Simulation summary

As measured, K2CuNbS4 (Fddd) has a volume of 26.50 Å³/atom (diffraction). Within r2SCAN, K2CuNbS4 [Fddd] is found to have a volume of 26.5 Å^3/atom.
In the lab, LaP (Fm-3m) shows a = 6.02 Å (cubic). Within r2SCAN+D4, NaCl-type LaP is found to have a unit-cell edge length a of 6.054 Å.
Within LDA, triclinic K$_{2}$Mn(SO$_{4}$)$_{2}$·2H$_{2}$O [P$\bar{1}$] is found to have a computed lowest direct bandgap of 1.97 eV.
Within PBEsol, CdCl2-type NiCl$_{2}$ (remark: of the electrons alone, at long wavelengths) is found to have a refr. index of 2.28 and a Δn of 0.595.
In the lab, TiCl2 (P-3m1) shows a formation enthalpy of -513.8 kJ/mol (298 K). CdI2-type TiCl$_{2}$ [P$\bar{3}$m1] was studied in optB86b-vdW, where its formation enthalpy equals -1.66 eV atom⁻¹.
cubic SiP$_{2}$O$_{7}$ [Pa$\bar{3}$] was studied in B3LYP (remark: the highest of several), where its LO(Γ) frequency equals 1339 cm-1.
When TaMn2 (P63/mmc) is measured, the volume is 13.26 Å³/atom (diffraction). Within rVV10, hexagonal TaMn$_{2}$ [P6$_{3}$/mmc] is found to have a volume of 13.4 Å^3/atom.
Experiment gives Ag2MoO4 (Fd-3m) a highest zone-centre phonon of 872 cm⁻¹ (powder, 295 K, micro-Raman). Within PET-OMAD, harmonic, on a structure that the potential relaxed and DFT didn't, Ag2MoO4 [Fd-3m] (remark: without LO-TO splitting) is found to have a highest Γ-point phonon frequency of 834 cm-1.
tetragonal SrFe$_{2}$As$_{2}$ [I4/mmm] was studied in revTPSS, where its formation enthalpy equals -0.56 eV atom⁻¹.
Within HSE06+D3, Bi3(TeO6)(BO3) [P63] is found to have a computed bandgap of 4.06 eV.
Experimentally, V3Ga (Pm-3n) has a = 4.815 Å (Cr3Si type (A15)). A15 V$_{3}$Ga [Pm$\bar{3}$n] was studied in r2SCAN+rVV10, where its unit-cell edge length a equals 4.798 Å.
Experiment gives NaV2O4 (C2/c) a volume of 11.58 Å³/atom (293 K, diffraction). NaV2O4 [C2/c] was studied in revPBE, where its volume equals 12.3 Å^3/atom.
tetragonal NaBH$_{4}$ [P4$_{2}$/nmc] was studied in B3LYP, where its computed lowest direct bandgap equals 8.21 eV.
Experiment gives CuO (C2/c) a highest zone-centre phonon of 625 cm⁻¹ (monoclinic (tenorite), powder, 300 K, Raman spectroscopy). Within MS2, tenorite (CuO) (remark: without LO-TO splitting) is found to have a highest Γ-point phonon frequency of 633 cm-1.
Measurements on NaNO2 (Imm2) find an optical gap of 3.22 eV (77 K, optical absorption onset). Within PBE0, orthorhombic NaNO$_{2}$ [Imm2] is found to have a computed bandgap of 5.31 eV.
Measurements on LaPdBi (F-43m) find a Young's modulus of 83 GPa (half-Heusler, polycrystal, spark plasma sintered, PEM). LaPdBi [F-43m] was studied in optB86b-vdW, where its shear modulus (isotropic average) equals 33.8 GPa, its Young's modulus of a randomly oriented polycrystal equals 88.4 GPa, its effective isotropic Poisson ratio equals 0.307, its elastic stiffness coefficient c$_{11}$ equals 133 GPa, its elastic stiffness coefficient c$_{12}$ equals 47.9 GPa and its elastic stiffness coefficient c$_{13}$ equals 47.9 GPa.